First-principles data

| crystal | symmetry | system | method | remark | result | measured |
|---|---|---|---|---|---|---|
| In3Al2PSb4 | R3m | - | PBEsol | - | bulk elastic modulus 50 GPa | - |
| MgCdZnS3 | R3m, rhombohedral | +2% uniaxial strain along [11-20], other dimensions held | r2SCAN | without LO-TO splitting | highest Γ-point phonon frequency 355 cm⁻¹ | - |
| Cs2SnCl4I2 | I4/mmm | - | LDA | - | ΔH_f -1.74 eV atom⁻¹ | - |
| AgAuAl2O4 | P-6m2, hexagonal | +3% uniaxial strain along [0001], other dimensions held | HSE06 | - | computed smallest direct gap 2.984 eV | - |
| Zn5NiV4O16 | C2/m | - | PBEsol | - | ν_H 0.323; polycrystalline P-wave velocity 6.381 km/s; speed of sound (shear waves, polycrystal) 3.266 km/s; elastic-constant Debye temperature T_D 491.4 K | - |
| Y2Pd4SnSi3 | Amm2, orthorhombic | on the lattice of Y2Mn4SnSi3 | PBEsol+DMFT | - | max. long-lived d moment (PM state) 0.026 μ_B; maximum short-time (τ = 0) d-shell moment 0.739 μ_B; quasiparticle mass enhancement factor m*/m_b 1.015 | - |
| ordered Cd0.75Hg0.25Te | P3m1, trigonal | - | PBEsol | without LO-TO splitting | highest Γ-point phonon frequency 155 cm⁻¹ | - |
| CaCu4In | F-43m, cubic | - | HSE03 | - | near-Fermi-level density of states (DOS, window half-width ≈ 0.2 eV) 0.412 states/eV per atom | - |
| Co3IrGeSi3 | R3, rhombohedral | - | rev-vdW-DF2 | - | ΔH_f -0.48 eV atom⁻¹ | - |
| Pb2SnSe2Te | P-3m1, trigonal | +3% biaxial strain in the (10-10) plane | r2SCAN | - | computed smallest direct gap 0.491 eV | - |
| AuPAs | P3m1 | - | HSE06 | - | ΔH_f 0.19 eV atom⁻¹ | - |
| GaBiS | C2/m, monoclinic | - | HSE06+D3(BJ) | - | computed energy gap 0.54 eV | - |
| Ba2AgCuSb2 | P-6m2, hexagonal | - | HSE06 | - | bulk elastic modulus 43 GPa | - |
| BaAgSeF | P4/nmm, tetragonal | +2% uniaxial strain along [100] | PBEsol | - | atomic volume 21.6 Å³ per atom | - |
| BaCa3P4As4 | Cm, monoclinic | - | BEEF-vdW | - | atomic volume 24.2 Å³ per atom | - |
| TiRu2IrAl2 | Cmmm | - | r2SCAN | - | near-Fermi-level density of states (DOS, window half-width ≈ 0.2 eV) 0.344 states/eV per atom | - |
| HfTiZnIn | P4mm, tetragonal | +2.4% biaxial strain in the (001) plane | rev-vdW-DF2 | - | near-Fermi-level density of states (DOS, window half-width ≈ 0.2 eV) 0.999 states/eV per atom; Fermi-surface average of v_F 2.390 10⁵ m/s; strain-induced change in total energy 6.882 meV per atom; mean in-plane stress σ_∥ (positive = tensile) 1.759 GPa | - |
| MgSiF6 | Fm-3m, cubic | - | PET-MAD-S 1.6 (machine-learned potential) | - | polycrystalline P-wave velocity 7.429 km/s; speed of sound (shear waves, polycrystal) 4.129 km/s; elastic-constant Debye temperature T_D 594.0 K | - |
| PbSnTe2 | R3m | +2.4% uniaxial strain along [1-100] | r2SCAN | - | strain-induced change in total energy 2.263 meV per atom; uniaxial tensile stress (negative in compression) 0.858 GPa | - |
| Ag2CdSiSeTe3 | Cm, monoclinic | -1.2% biaxial strain in the (100) plane | r2SCAN | - | strain-induced change in total energy 1.993 meV per atom; mean in-plane stress σ_∥ (positive = tensile) -0.880 GPa | - |
| Cu2In2Te3S | C2, monoclinic | - | PBEsol | without LO-TO splitting | highest Γ-point phonon frequency 293 cm⁻¹ | - |
| HfSH2 | R3m, rhombohedral | - | PBEsol | - | elastic stiffness coefficient c44 68.12 GPa; ν_H 0.231; polycrystalline P-wave velocity 5.448 km/s; speed of sound (shear waves, polycrystal) 3.222 km/s; elastic-constant Debye temperature T_D 483.8 K | - |
| Al2WO6 | P-31m, trigonal | - | SCAN | doubtful: it includes the strain energy of another functional's geometry | ΔH_f -2.89 eV atom⁻¹ | - |
| Sc3PdC | I4/mcm | - | SCAN+rVV10 | doubtful: it includes the strain energy of another functional's geometry | ΔH_f -0.74 eV atom⁻¹ | - |
| hexagonal GaS | - | +2.25% shear strain between [1-100] and [11-20] | r2SCAN+D3(BJ) | - | frequency of the lowest Γ-point optical mode (negative values denote imaginary frequencies) 21.23 cm⁻¹ | - |
| MgLaNi2P2 | P-3m1, trigonal | - | r2SCAN | - | atomic volume 16.0 Å³ per atom | - |
| cinnabar (HgS) | P3_221, trigonal | +3% biaxial strain in the (0001) plane, other dimensions held | rev-vdW-DF2 | without LO-TO splitting | highest Γ-point phonon frequency 327 cm⁻¹ | unstrained HgS (cinnabar, P3121): highest zone-centre phonon = 347.6 cm⁻¹ (powder, Raman spectroscopy) |
| LaOF | P4/nmm, tetragonal | - | MACE-MPA-0 (machine-learned potential) | - | atomic volume 14.4 Å³ per atom | volume = 16.32 Å³/atom (diffraction) |
| B1 ScS | - | +1.2% uniaxial strain along [110] | HSEsol | - | computed energy gap 0.00 eV | unstrained ScS (Fm-3m): band gap = 0 eV (a metal, no gap) |
| SrAl2Te2Se2 | Pnc2 | - | PBEsol | - | total (electronic + ionic) dielectric constant 11.2 | - |
| V4Se4Br3Cl | Cm, monoclinic | - | rVV10 | - | ρ 4.756 g/cm³; nearest-neighbor distance averaged over all atoms 2.506 Å; cell parameter a 12.20 Å; b 7.330 Å; cell length c 8.680 Å; β (conventional cell) 134.3 degrees | - |
| Sr2Ca2AsS2Cl | Imm2 | - | r2SCAN | - | ρ 3.337 g/cm³; nearest-neighbor distance averaged over all atoms 2.911 Å; cell parameter a 5.921 Å; b 6.015 Å; cell length c 12.01 Å; average Sr-site bond length (6 nearest neighbors) 3.017 Å | - |